DFT results

Crystal  Symmetry  Case  Functional  Remark  Formation energy [eV per atom]  measured
In$_{2}$Li$_{2}$S$_{6}$Si  No. 9  -  HSE06  -  -0.99  -
Hg$_{2}$LiSe$_{4}$Tl  No. 121  -  HSE06  -  -0.52  -
Pt$_{2}$SSe$_{5}$V  No. 156  FM spin arrangement  mBEEF  doubtful: it includes the strain energy of another functional's geometry  -0.43  -
cubic lanthanum orthoferrite  -  -  rev-vdW-DF2  doubtful  -2.62  LaFeO3 (Pnma): formation enthalpy -1351 kJ/mol (compiled experimental thermochemistry)
Co2Ga2Ge  P-3m1  -  PBEsol  -  -0.32  -
Au$_{2}$Fe$_{4}$Pt  No. 65  -  r2SCAN  doubtful: it includes the strain energy of another functional's geometry  -0.02  -
AsC$_{2}$CuMn$_{4}$  No. 187  -  PBEsol  -  -0.02  -
Ba$_{2}$O$_{6}$SnTi  No. 225  -  MACE-MPA-0 (machine-learned potential)  -  -2.78  -
BiLu$_{3}$O$_{6}$  No. 148  -  PBEsol  -  -2.96  -
Ag$_{4}$Al$_{3}$La  No. 166  -  SCAN  doubtful: it includes the strain energy of another functional's geometry  -0.29  -
IrLa$_{6}$O$_{12}$  No. 148  -  SevenNet-l3i5+D3(BJ) (machine-learned potential)  -  -2.96  -
GeMgSe$_{2}$  No. 123  -  WC  doubtful: it includes the strain energy of another functional's geometry  -0.76  -